First-principles data

HSE06 predicts that MgSnTa2O8 (space group Amm2) has a calculated band-gap energy of 3.63 eV.

HSE06@PBE predicts that AlB2N3 (space group Cmcm) has a calculated band-gap energy of 4.11 eV.

rSCAN gives heterosite FePO4 (remark: not the ground state) a calculated band-gap energy of 0.83 eV.

LDA gives InPS2Te2 (space group C2) (-3% biaxial strain in the (001) plane) a calculated band-gap energy of 0.20 eV.

r2SCAN gives InPS4 (space group I-4) (-1.5% strain applied along the [001] axis) a calculated band-gap energy of 2.75 eV. In experiments on unstrained InPS4 (I-4), the band gap is 3.44 eV.

r2SCAN gives MnHgSi (space group F-43m) (remark: not the ground state) a calculated band-gap energy of 0.00 eV.

HSEsol predicts that Mo2S3Se (space group P3m1) (-1.5% uniaxial strain along [1-100]) has a calculated band-gap energy of 1.21 eV. In experiments on Mo2S3Se (alloy, P63/mmc), the optical gap is 1.79 eV (1 layer, photoluminescence).

RPBE predicts that WTiO5 (space group Amm2) (-1.2% (001) biaxial strain) has a calculated band-gap energy of 0.00 eV.

LDA predicts that GaN has a calculated band-gap energy of 1.97 eV. Experiment gives it a band gap of 3.42 eV (direct).

LAK predicts that MnFe3Ni4 (space group P2/m) has a calculated band-gap energy of 0.00 eV.

HSE06@PBE gives ilmenite SnCdO3 (space group R-3) a calculated band-gap energy of 2.68 eV. In the lab, it shows a band gap of 3.07 eV (ilmenite).

PBE gives AlGaAsSb (space group R3m) (+1% (0001) biaxial strain) a calculated band-gap energy of 0.00 eV.

PBEsol predicts that Zr2SrBaO6 (space group Cm) (lattice fixed to that of BaSrTi2O6) has a calculated band-gap energy of 3.37 eV.

HSE03 gives 1T-HfS2 a calculated band-gap energy of 1.44 eV. When it is measured, the band gap is 1.96 eV (indirect).

BLYP predicts that NbKO3 (space group Pm-3m) has a calculated band-gap energy of 1.38 eV.

PBE gives CdHgSTe (space group R3m) a calculated band-gap energy of 0.00 eV.

HSE06 predicts that ZrSi5C6 (space group P3m1) (lattice fixed to that of TiSi5C6) has a calculated band-gap energy of 1.25 eV.

HSEsol predicts that SiGe (space group P3m1) has a calculated band-gap energy of 0.81 eV. As measured, Si0.5Ge0.5 (alloy, amorphous) has an optical gap of 1.45 eV (film, hydrogenated a-Si,Ge:H, about 50 at.% Ge, glow discharge, Tauc plot).

PBE gives Pb2SSe (space group P21/m) a calculated band-gap energy of 0.46 eV. Measurements on PbS0.5Se0.5 (alloy, Fm-3m) find a band gap of 0.33 eV (300 K).

GW (G0W0@PBE) gives CaMg2Sb2 (space group P-3m1) a calculated band-gap energy of 1.54 eV.

HSE06@PBE gives Ge3Si3N8 (space group C2) (-1.5% biaxial strain in the (001) plane) a calculated band-gap energy of 4.61 eV.

HSE06@PBE predicts that Ga2Al2Sb3As (space group C2) has a calculated band-gap energy of 0.92 eV.

HSE06@PBE gives Ga2TeSe (space group P3m1) (-2.4% (0001) biaxial strain) a calculated band-gap energy of 1.15 eV. Measurements on GaTe0.5Se0.5 (alloy, monoclinic, C2/m) find a band gap of 1.8 eV (nanostructure, photoluminescence).

PBE gives CdSrH4 (space group Cmc2_1) (P = 2 GPa) a calculated band-gap energy of 1.42 eV.